Calculated properties

Ru2LaSi2N in I4/mmm, -3% strain applied along the [110] axis by HSE12s -> computed band gap Eg 0.00 eV
Cu2YLaS4 in P-3m1, (11-20) biaxial strain, ε = +0.75% by M11 -> computed band gap Eg 7.68 eV
GeSc2Te4 in R-3m, +0.5% biaxial strain in the (0001) plane by HSE06 -> computed band gap Eg 1.27 eV
lithium thioindate (LiInS2) in P3m1 by HSE06 -> computed band gap Eg 3.25 eV [observed: LiInS2 (Pna21): band gap 3.59 eV (298 K)]
Pd3W in I4/mmm by HSE06 -> computed band gap Eg 0.00 eV
Al3In3Sb2As4 in P3m1, pressure: 4 GPa by r2SCAN+D4 -> computed band gap Eg 0.89 eV
Pd2NbHf3 in P4mm by PBEsol -> computed band gap Eg 0.00 eV
Sn3Al2Ba in P6/mmm by HSE06 -> computed band gap Eg 0.00 eV
In2Al2N2PAs in Pmm2, biaxially strained by +2% in the (100) plane, cell otherwise fixed by HSE06 -> computed band gap Eg 0.00 eV
cubic BAs in F-43m, at 12 GPa by DSH -> computed band gap Eg 1.85 eV [observed: BAs (cubic (zinc blende), F-43m) at ambient pressure: band gap 1.82 eV (single crystal, 300 K, UV-visible absorption)]
MoSi2-type Ti2Zn in I4/mmm by HSE06 -> computed band gap Eg 0.00 eV
ordered RbCd0.5Hg0.5Sb in P-6m2 by HSE06 -> computed band gap Eg 0.00 eV